cubic O₂Zr by HSE -> calculated smallest direct band-gap energy E_g,dir 5.40 eV [observed: O2Zr (monoclinic, P21/c): smallest direct gap 5.3 eV (electron energy loss spectroscopy)]
BrCa₃Cl₂P (space group #123) by r²SCAN -> calculated smallest direct band-gap energy E_g,dir 2.05 eV
InPS₄ (space group #12) by HSE -> calculated smallest direct band-gap energy E_g,dir 2.54 eV [observed: InPS4 (I-4): band gap 3.44 eV]
weberite O₇Pb₂Sb₂ (space group #46) by HSE -> calculated smallest direct band-gap energy E_g,dir 3.34 eV
BiCs₂F₆Rb (space group #14) by r²SCAN -> calculated smallest direct band-gap energy E_g,dir 5.56 eV
AlGa₃O₆ (space group #8) by HSE -> calculated smallest direct band-gap energy E_g,dir 4.61 eV, calculated E_gap with SO coupling 4.56 eV [observed: Al0.5Ga1.5O3 (alloy, monoclinic beta, C2/m): band gap 5.15 eV (film, XPS energy loss onset)]
Ge₂N₃Na (space group #8) by HSE -> calculated smallest direct band-gap energy E_g,dir 3.75 eV
SrGa2S4 (space group Cccm) by HSE -> calculated smallest direct band-gap energy E_g,dir 3.94 eV
AlNaS₂ (space group #166) by HSE -> calculated smallest direct band-gap energy E_g,dir 4.10 eV
GeO₆SbSc (space group #150) by r²SCAN -> calculated smallest direct band-gap energy E_g,dir 2.94 eV
F₆HgSi (space group #148) by r²SCAN -> calculated smallest direct band-gap energy E_g,dir 4.02 eV
Ba₂BiO₆Sc (space group #225) by HSE -> calculated smallest direct band-gap energy E_g,dir 3.47 eV
cassiterite (O₂Sn) by HSE -> calculated smallest direct band-gap energy E_g,dir 2.92 eV [observed: band gap 3.6 eV (300 K, optical)]
BO₃Tl₃ (space group #176) by HSE -> calculated smallest direct band-gap energy E_g,dir 2.28 eV
AlHO (space group P213) by HSE -> calculated smallest direct band-gap energy E_g,dir 6.84 eV
F₆InLiMg (space group #149) by r²SCAN -> calculated smallest direct band-gap energy E_g,dir 6.03 eV
rutile NiO₂ by HSE -> calculated smallest direct band-gap energy E_g,dir 0.07 eV
O₅P₂Pr₄Zn₂ (space group #186) by HSE (remark: 4f levels left out) -> calculated smallest direct band-gap energy E_g,dir 2.05 eV
AlBe₄LiN₄ (space group #12) by HSE -> calculated smallest direct band-gap energy E_g,dir 5.80 eV
CaLi₂O₂ (space group #164) by HSE -> calculated smallest direct band-gap energy E_g,dir 6.64 eV
Ca2MgTeO6 (space group P21/c) by r²SCAN -> calculated smallest direct band-gap energy E_g,dir 4.26 eV
Ca₃F₃P (space group #221) by HSE -> calculated smallest direct band-gap energy E_g,dir 3.42 eV
AsBiO₄ (space group #141) by r²SCAN -> calculated smallest direct band-gap energy E_g,dir 4.10 eV
Cl₂O₄TcTl (space group #82) by HSE -> calculated smallest direct band-gap energy E_g,dir 3.53 eV